According to r2SCAN, GeSi9C2 (space group Pmm2) (+0.8% uniaxial strain along [100]) has a mean atomic volume of 17 Å³/atom.
According to HSE06, hexagonal AgGaSc (space group P-6m2) has a mean atomic volume of 19 Å³/atom.
At the PBEsol level, orthorhombic HgMg2STe2 (space group Imm2) shows a mean atomic volume of 30 Å³/atom.
At the MACE-MPA-0+D3(BJ) (machine-learned potential) level, monoclinic CdCsO4RbZn2 (space group Cm) shows a mean atomic volume of 17 Å³/atom.
According to PBEsol, tetragonal In6Pt (space group P4/mmm) has a mean atomic volume of 24 Å³/atom.
At the PBEsol level, monoclinic Br2Cl2KRbTl2 (space group P2/m) shows a mean atomic volume of 35 Å³/atom.
According to PBEsol, monoclinic Al2In2NP3 (space group C2) has a mean atomic volume of 20 Å³/atom.
At the LAK level, rhombohedral B2BaO6Zr (space group R-3) shows a mean atomic volume of 13 Å³/atom. In experiments on B2BaO6Zr (R3c), the volume is 13.07 Å³/atom (diffraction).
According to SCAN+rVV10, moganite (O2Si) (space group C2/c) (biaxial ε_∥ = +0.5%, (010) plane) has a mean atomic volume of 12 Å³/atom. In experiments on unstrained O2Si (C2/c), the volume is 12.67 Å³/atom (298 K, diffraction).
At the MACE-MPA-0 (machine-learned potential) level, orthorhombic NbRu2Ta2W (space group Cmmm) (under 15 GPa) shows a mean atomic volume of 15 Å³/atom.
At the r2SCAN level, monoclinic Ba4BrClP2 (space group P2/m) shows a mean atomic volume of 37 Å³/atom.
According to HSE06, cubic MoN2 (space group Fd-3m) has a mean atomic volume of 25 Å³/atom.